Computed values

1. cubic boron arsenide, +0.8% uniaxial strain along [001]: HSE06@PBE calculated minimum direct band gap 4.045 eV; vs measured: unstrained BAs (zinc blende, F-43m): smallest direct gap = 4.12 eV (300 K, spectroscopic ellipsometry)